When Ag2TlBiCl6 in R3 is calculated with r²SCAN (remark: doubtful), the hole mass (harmonic mean over directions) is 1.337 m_e. We ran PET-OMAD-S (machine-learned potential) on Br6 Cs1 Li1 Rb1 Rh1 in P3m1 ((11-20) biaxial strain, ε = +1.5%) and found that its energy relative to the unstrained cell is 0.971 meV/atom and its mean in-plane stress, positive in tension is 0.326 GPa. We ran HSE on intermetallic MoCo2NiAl2 in I4mm (remark: doubtful: it relaxed to a cell whose proportions differ from the given one's by over 8%) and found that its density of states within about 0.4 eV of the Fermi level is 0.274 states/eV per atom, its spin polarisation near the Fermi level is 2.41 %, its largest spin moment on one atom is 1.805 μB and its energy of mixing from MoNi3Al2 and MoCo3Al2 in the P4/mmm structure is -183.8 meV/atom. When GePb3C3Sn in R3m is calculated with GGA-PBEsol, the volume is 21 Å³ per atom. We ran PET-OMat-S (machine-learned potential) on intermetallic Sc2MoGa5 in I4mm and found that its volume is 17 Å³ per atom. We ran optB88-vdW on lithium tantalum telluride (LiTaTe2) in P63/mmc and found that its calculated smallest direct gap is 0.864 eV. We ran GGA-PBEsol on KAuF6 in R-3 and found that its hole mass (harmonic mean over directions) is 4.114 m_e, its shear modulus (Hill average) is 7.13 GPa, its Young's modulus (Hill average) is 18.32 GPa, its elastic constant C11 is 22.68 GPa and its elastic constant C12 is 8.88 GPa. When ScHfRuCu in F-43m is calculated with GGA-PBEsol, the elastic constant C44 is 66.49 GPa, the Drude plasma energy (mean over directions) is 4.707 eV, the resistivity times mean free path, ρλ (mean over directions) is 11.11 10⁻¹⁶ Ω m², the Poisson's ratio (Hill average) is 0.349, the longitudinal speed of sound in a polycrystal is 4.726 km/s and the transverse speed of sound in a polycrystal is 2.276 km/s. When intermetallic LaAgCuAl3 in P-6m2 (fixed LaAgCuZn3 cell) is calculated with r²SCAN, the density of states within about 0.2 eV of the Fermi level is 0.251 states/eV per atom, the Drude plasma energy (mean over directions) is 4.347 eV, the Drude plasma energy (in the basal plane) is 4.587 eV, the Drude plasma energy (along c) is 3.821 eV, the resistivity times mean free path, ρλ (mean over directions) is 19.57 10⁻¹⁶ Ω m² and the resistivity times mean free path, ρλ (in the basal plane) is 17.36 10⁻¹⁶ Ω m². When lanthanum cobalt hydride (LaCoH6) in R-3m is calculated with SevenNet-l3i5 (machine-learned potential), the volume is 8 Å³ per atom. When Ni1 S3 Si1 in C2/m (fixed PdSiS3 cell) is calculated with rVV10, the calculated band gap is 0.6 eV. We ran HSE12s+SOC on NbMoRuPt in Pmmm and found that its density of states within about 0.2 eV of the Fermi level is 0.600 states/eV per atom and its mean Fermi velocity is 6.678 10⁵ m/s. When Na2NiSnTe4 in I-4 is calculated with HSE, the formation energy is -0.5 eV per atom. When nickel zirconium titanium oxide (Ni2ZrTiO6) in R3 is calculated with HSE, the volume is 11 Å³ per atom. We ran GGA-PBEsol on Zn2SnSiN4 in I-4 and found that its bulk modulus is 176 GPa. When Cs3KH4O4 in P1 is calculated with GW (G₀W₀@r²SCAN), the calculated band gap is 6.1 eV. Experiment gives unstrained BeO (wurtzite, P63mc) a band gap of 10.5 eV (approximate value). We ran HSE on bromellite (beryllium oxide) ((10-10) biaxial strain, ε = +1%) and found that its calculated band gap is 9.4 eV. We ran OFR2 on NbPt in Amm2 and found that its density of states within about 0.2 eV of the Fermi level is 0.994 states/eV per atom. When Br1 Cl3 Na4 in Amm2 (fixed Ag4BrCl3 cell) is calculated with M05-2X, the calculated smallest direct gap is 8.331 eV. When cobalt aluminum silicide (Co2AlSi2) in P-3m1 ((0001) biaxial strain, ε = +2%) is calculated with PET-OMat-S (machine-learned potential) (remark: without LO-TO splitting), the highest zone-center phonon is 433 cm⁻¹. We ran HSE on sodium yttrium osmium hydride (NaYOsH6) in F-43m (at 8 gigapascals) and found that its calculated band gap is 4.3 eV. Experiment gives Ga0.5In0.5Sb (alloy, F-43m) a thermal conductivity of 0.053 W/(cm K) (polycrystal, 300 K). When CuAu-ordered InGaSb2 in P-4m2 is calculated with PET-OMAD-S (machine-learned potential), the mean lattice thermal conductivity at 300 K is 10.76 W/(m K), the lattice thermal conductivity across the c axis at 300 K is 11.08 W/(m K), the lattice thermal conductivity along the c axis at 300 K is 10.12 W/(m K) and the mean lattice thermal conductivity at 300 K with a single isotope of each element is 10.84 W/(m K). We ran HSE on barium aluminum selenide (BaAl2Se4) in Ama2 and found that its calculated band gap is 3.5 eV. We ran r²SCAN on Sr2YInAg2Se6 in Cm (remark: without LO-TO splitting) and found that its highest zone-center phonon is 198 cm⁻¹. When C1 Ge1 Si1 in Imm2 (uniaxial strain ε = -1.5% along [100]) is calculated with vdW-DF3-opt2, the density of states within about 0.2 eV of the Fermi level is 0.116 states/eV per atom, the energy relative to the unstrained cell is 2.383 meV/atom and the uniaxial stress, positive in tension is -2.626 GPa. We ran r²SCAN on intermetallic Ti2InGa in P4/mmm (fixed Ti2InAl cell) and found that its phonon-limited resistivity at 300 K is 19 μΩ cm. When Mg2 S1 Te3 Zn2 in Pmm2 (uniaxial strain ε = +3% along [100]) is calculated with GGA-PBEsol, the volume is 28 Å³ per atom. When ZrO2 (tetragonal, P42/nmc) is measured, the smallest direct gap is 5.87 eV (film, nanostructure, 5 nm layers in Al2O3 nanolaminate, Al2O3 absorption subtracted, optical transmission and reflection). When zirconia in P42/nmc ((100) biaxial strain, ε = +2%) is calculated with GW (G₀W₀@PBEsol), the calculated smallest direct gap is 5.731 eV. Experiment gives BaRuO3 (R-3m) a volume of 13.78 Å³/atom (diffraction). We ran HSE on cubic perovskite barium ruthenate in Pm-3m (remark: doubtful) and found that its volume is 13 Å³ per atom. When intermetallic MgYAgCu in F-43m is calculated with HSE03, the density of states within about 0.2 eV of the Fermi level is 0.711 states/eV per atom and the mean Fermi velocity is 5.409 10⁵ m/s. We ran PET-OMat-S (machine-learned potential) on nickel tungsten boride (NiW3B4) in Cm and found that its bulk modulus is 314 GPa. When rubidium potassium sulfide (Rb5K3S4) in Pm is calculated with GGA-PBEsol, the transverse speed of sound in a polycrystal is 1.584 km/s and the elastic Debye temperature is 165.4 K.